LAK run on α-PbO2-type tin dioxide [Pbcn], +2.4% biaxial strain in the (001) plane finished: calculated bandgap energy = 2.18 eV; vs measured: SnO2 (Pbcn): band gap = 3.74 eV (film, optical transmission)
SG4 run on RbAgSe [P4/nmm] finished: enthalpy of formation = -0.60 eV atom⁻¹
DFT (LDA) run on Al5BN6 [P31m], +1% uniaxial strain along [0001] finished: calculated smallest direct gap = 4.608 eV
MACE-MPA-0 (machine-learned potential) run on Al4Ge [I4/m] finished: Voigt–Reuss–Hill shear modulus = 21.37 GPa, polycrystalline Young's modulus (Hill) = 58.42 GPa, elastic constant C11 = 100.3 GPa, elastic constant C12 = 62.28 GPa, elastic constant C13 = 62.37 GPa, elastic constant C33 = 86.81 GPa
HSEsol run on V5NbC2N4 [Amm2], on the lattice of Ta5NbC2N4 finished: near-Fermi-level density of states (DOS, window half-width ≈ 0.4 eV) = 0.267 states/eV per atom
DFT-r2SCAN run on CaCd5 [P6/mmm] finished: ρλ along the c-axis = 13.77 10⁻¹⁶ Ω m²
MACE-MPA-0 (machine-learned potential) run on Os2AlInO8 [P-1] finished: volume per atom = 11.1 Å3/atom
r2SCAN+D3(BJ) run on TiSnS4 [P-3m1], +1.5% biaxial strain in the (0001) plane finished: volume per atom = 21.5 Å3/atom
DFT-r2SCAN run on MgHg4Se2Te3 [I-4m2] finished: volume per atom = 32.7 Å3/atom
DFT (LDA) run on HfZrSnC [P-3m1] finished: volume per atom = 16.9 Å3/atom
DFT-HSE06 run on TaW2Mo [Immm], at 16 GPa (remark: without LO-TO splitting) finished: highest optical phonon frequency at Γ = 282 cm-1
DFT-PBEsol run on Cu2GaAlTe4 [I-4] (remark: doubtful) finished: average ε_∞ = 12.16, average lattice thermal conductivity at room temperature = 12.63 W/m-K, κ_ph(300 K) perpendicular to the c axis = 12.64 W/m-K, κ_L along the c axis at room temperature = 12.60 W/m-K, orientation-averaged phonon thermal conductivity at room temperature for isotopically pure material = 12.91 W/m-K, orientationally averaged refractive index in the long-wavelength limit = 3.487